Simulation summary

1. Pd<sub>2</sub>MnLu<sub>2</sub> (P4/mbm, no. 127): r2SCAN meta-GGA magnetization M 0.00 μ_B/atom
2. Ba<sub>2</sub>SiSe<sub>4</sub> (P2<sub>1</sub>/m, no. 11): HSEsol calculated direct band gap 3.23 eV, ρ<sub>calc</sub> 4.97 g/cc, formation energy with respect to competing phases -83 meV atom⁻¹ [lab value: density = 4.9 g/cm³ (monoclinic, calculated from X-ray cell)]
3. GaAgTl<sub>2</sub>F<sub>6</sub> (R-3, no. 148): r2SCAN meta-GGA mean atomic volume 15.9 Å^3/atom
4. MnB<sub>4</sub> (P2<sub>1</sub>/c, no. 14): DFT (PBE) E<sub>form</sub> -0.29 eV/atom
5. CdSiN<sub>2</sub> (Pna2<sub>1</sub>, no. 33): an optimally tuned hybrid (PBE-based) tuned percentage of short-range HF exchange 22.8 %, position variance ⟨r²⟩ − ⟨r⟩² of the tuning Wannier function 1.50 Å²
6. CdNaRbSe<sub>2</sub> (P3m1, no. 156): HSE06 hybrid DFT calculated energy gap 1.64 eV
7. MoThBa<sub>2</sub>O<sub>6</sub> (I4/m, no. 87): r2SCAN meta-GGA mean atomic volume 15.9 Å^3/atom
8. BeCo<sub>8</sub>LaSi<sub>4</sub> (I4/mcm, no. 140): r2SCAN meta-GGA mean atomic volume 12.1 Å^3/atom
9. SrLaF4 (P4/mmm): HSE06 hybrid DFT calculated energy gap 0.00 eV
10. LuGdO<sub>3</sub> (R-3, no. 148): DFT (PBE) max. atomic moment 6.78 μ_B, saturation magnetization 0.00 T, ferromagnetic stabilization energy relative to the lowest competing magnetic order -5 meV per magnetic atom
11. PaYO<sub>4</sub> (C2/m, no. 12): HSE06 hybrid DFT calculated energy gap 4.73 eV
12. TiRhNa<sub>2</sub>O<sub>6</sub> (R3, no. 146): r2SCAN meta-GGA magnetization M 0.00 μ_B/atom
13. GaCsO<sub>2</sub> (Ima2, no. 46): r2SCAN meta-GGA ρ<sub>calc</sub> 5.46 g/cc, formation energy with respect to competing phases 14 meV atom⁻¹, energy of cohesion 4.28 eV/atom
14. K<sub>2</sub>P<sub>4</sub>O<sub>11</sub> (P1, no. 1): r2SCAN meta-GGA E<sub>form</sub> -2.31 eV/atom
15. AuSr<sub>2</sub>As (Fm-3m, no. 225): the RPA on formation and cohesion (on PBEsol's orbitals) (remark: from grey As) formation energy in the random phase approximation -1.05 eV/atom
16. Cs<sub>2</sub>SbF<sub>5</sub> (I4mm, no. 107): HSE06 hybrid DFT magnetization M 0.00 μ_B/atom
17. B<sub>4</sub>O<sub>5</sub>F<sub>2</sub> (Cmc2<sub>1</sub>, no. 36): r2SCAN meta-GGA high-frequency dielectric constant ε<sub>∞</sub> (r2SCAN) 2.43
18. perovskite CuKF<sub>3</sub> (I4/mcm, no. 140): HSE06+D3 max. atomic moment 0.81 μ_B, saturation magnetization 0.00 T, ferromagnetic stabilization energy relative to the lowest competing magnetic order -27 meV per magnetic atom [lab value: ordered moment = 0.49 μB (for Cu)]
19. PdBa<sub>4</sub>H<sub>2</sub>F<sub>6</sub> (I4/mmm, no. 139): r2SCAN meta-GGA magnetization M 0.00 μ_B/atom
20. Ag<sub>2</sub>B<sub>3</sub>AsS<sub>8</sub> (P-4, no. 81): r2SCAN meta-GGA E<sub>form</sub> -0.26 eV/atom
21. RuTi<sub>2</sub>O<sub>6</sub> (P4<sub>2</sub>/mnm, no. 136): r2SCAN+U magnetization M 0.00 μ_B/atom
22. Cu<sub>5</sub>LuS<sub>4</sub> (C2/m, no. 12): r2SCAN meta-GGA magnetization M 0.00 μ_B/atom
23. TlCr(SeO4)2 (P-3): r2SCAN+rVV10 max. atomic moment 2.40 μ_B, saturation magnetization 0.00 T, ferromagnetic stabilization energy relative to the lowest competing magnetic order -1 meV per magnetic atom
24. Y<sub>2</sub>Cs<sub>3</sub>Sb<sub>3</sub> (Pmmn, no. 59): r2SCAN meta-GGA ρ<sub>calc</sub> 4.34 g/cc, formation energy with respect to competing phases 118 meV atom⁻¹, energy of cohesion 3.10 eV/atom
25. Fe<sub>11</sub>NaO<sub>16</sub> (C2, no. 5): r2SCAN+U ρ<sub>calc</sub> 4.83 g/cc, formation energy with respect to competing phases 26 meV atom⁻¹
26. CuBS<sub>2</sub> (I-42d, no. 122): an optimally tuned hybrid with spin-orbit coupling calculated energy gap 2.92 eV [lab value: band gap = 3.61 eV (powder, UV-Vis diffuse reflectance)]
27. CuZnPS4 (I-4): r2SCAN+rVV10 ρ<sub>calc</sub> 3.50 g/cc, formation energy with respect to competing phases -16 meV atom⁻¹, energy of cohesion 3.61 eV/atom
28. C<sub>6</sub>H<sub>2</sub>O<sub>4</sub>Cl<sub>2</sub> (P2<sub>1</sub>/c, no. 14): r2SCAN+D4 mean atomic volume 12.2 Å^3/atom [lab value: volume = 12.31 Å³/atom (100 K, diffraction)]
29. LaSbSiO<sub>6</sub> (P-31c, no. 163): r2SCAN meta-GGA magnetization M 0.00 μ_B/atom
30. LuFe2O4 (P1): r2SCAN+U E<sub>form</sub> -2.40 eV/atom
31. CoKBr<sub>3</sub> (R-3c, no. 167): r2SCAN+rVV10 E<sub>form</sub> -1.13 eV/atom
32. Eu2(CN2)F2 (P-3m1): r2SCAN+U, with Eu²⁺ and U = 5 eV r2SCAN+U energy of the lowest unoccupied 4f state 12.4 eV, energy position of the topmost occupied 4f state from r²SCAN+U 1.7 eV